DFT results

GaAl2BAs4 (space group Pmm2, #25) / GFN1-xTB (tight binding) / modulus of rigidity (Hill average) 36.32 GPa / modulus of elasticity (Hill average) 94.04 GPa / highest zone-center phonon frequency of the computed cell 547.4 cm-1 / Hill-averaged Poisson ratio 0.295 / empirical Vickers hardness estimate 5.484 GPa / v_L (polycrystal) 5.230 km/s
MnCaSi2O6 (space group R-3, #148) / PET-OMat-S (machine-learned potential) / average volume per atom 13 Å³/atom; vs measured: MnCaSi2O6 (C2/c): volume 11.65 Å³/atom (diffraction)
ordered Mg0.5Zn1.5GeO4 (space group R-3m, #166) / SevenNet-l3i5 (machine-learned potential) / transverse elastic wave velocity in the polycrystal 3.515 km/s / θ_D from the mean sound velocity 531.6 K
YAgSeS (space group P3m1), 1 + 1 superlattice / SCAN / average volume per atom 24 Å³/atom
Mg2HgSn (space group Fm-3m) / DFT (LDA) / formation enthalpy -0.2 eV atom⁻¹
ordered Mg0.75Zn0.25ZrBi (space group I4mm, #107) / r2SCAN+SOC / average volume per atom 24 Å³/atom
VSe (space group P63/mmc), +1% uniaxial strain along [0001] / DFT-r2SCAN (remark: not the ground state) / maximum atom-resolved spin moment 2.723 μB / strain energy 0.574 meV atom⁻¹ / uniaxial normal stress (compression negative) 1.071 GPa
NiO2F2 (space group P-1) / r2SCAN+rVV10 / lowest optical phonon frequency at Γ (imaginary shown as negative) 162.4 cm-1